Calculated properties

| formula | symmetry | case | theory | remark | result | expt. |
|---|---|---|---|---|---|---|
| K1 N3 | R-3m, #166 | - | GGA-PBEsol | without LO-TO splitting | highest phonon wavenumber at q = 0 (without LO–TO splitting) 2171 cm⁻¹ | K1 N3 (I4/mcm): highest zone-centre phonon = 2030 cm⁻¹ (powder, IR spectroscopy) |
| Cu1 Pb2 S3 | Immm, #71 | - | GGA-PBEsol | without LO-TO splitting | highest phonon wavenumber at q = 0 (without LO–TO splitting) 322 cm⁻¹ | - |
| Al3 Co1 Ge2 Sc3 | P-62m, #189 | biaxial ε∥ = +0.5%, (10-10) plane | GGA-PBEsol | - | lowest zone-center optical phonon frequency (negative if imaginary) 166.8 cm⁻¹ | - |
| Cr1 Nb2 Zn1 | P4/mmm, #123 | - | GGA-PBEsol | - | formation enthalpy 0.03 eV atom⁻¹ | - |
| Ga1 I4 K2 Na1 | P2/m, #10 | - | GGA-PBEsol | - | G_VRH 7.40 GPa; Hill Young's modulus EH 19.13 GPa; Voigt-Reuss-Hill Poisson ratio ν_VRH 0.293; vL (polycrystal) 2.610 km s⁻¹; aggregate shear-wave velocity VS 1.413 km s⁻¹ | - |
| ordered Ta0.8Nb0.2W | P4/mmm, #123 | - | GGA-PBEsol | - | mean atomic volume 16.5 Å³ per atom | - |
| wurtzite ZnTe | P63mc | - | r²SCAN | - | total energy per atom referenced to the zinc-blende (B3) structure 6.41 meV per atom | - |
| Ti2Ir3Ga | P4/mmm | - | HSE | - | mean atomic volume 14.6 Å³ per atom | - |
| ordered LiGaS1.5Se0.5 | C2, #5 | - | r²SCAN | - | orientationally averaged electronic relative permittivity εr,∞ 4.769; polarization-averaged long-wavelength refractive index 2.184 | - |
| Al1 Ga1 Li1 Zn2 | I-4m2, #119 | - | GGA-PBEsol | without LO-TO splitting | highest phonon wavenumber at q = 0 (without LO–TO splitting) 276 cm⁻¹ | - |
| Ge1 Mn3 | I4/mmm, #139 | biaxial ε∥ = +0.5%, (100) plane | r²SCAN | not the ground state | lowest zone-center optical phonon frequency (negative if imaginary) 181.3 cm⁻¹ | - |
| Mg6 S5 Te1 | Cm, #8 | - | r2SCAN+D4 | - | orientationally averaged electronic relative permittivity εr,∞ 4.035; polarization-averaged long-wavelength refractive index 2.009 | - |
| ordered Cd0.8Hg0.2Se0.2Te0.8 | I-4, #82 | ε = +2.4% along [110], all other strain components zero | PET-MAD-S 1.6 (machine-learned potential) | - | E(ε) − E(0) 3.589 meV per atom; uniaxial stress (+ tensile, − compressive) 1.355 GPa | - |
| Li2BeSnSe4 | I-4 | - | HSE | - | calculated direct gap Eg,dir 2.842 eV | - |
| Au2 Ge1 O3 | Cc, #9 | - | MACE-MPA-0+D3(BJ) (machine-learned potential) | without LO-TO splitting | highest phonon wavenumber at q = 0 (without LO–TO splitting) 755 cm⁻¹ | - |
| ZrCl4 | I-42m | - | rVV10 | - | lowest zone-center optical phonon frequency (negative if imaginary) 68.98 cm⁻¹ | - |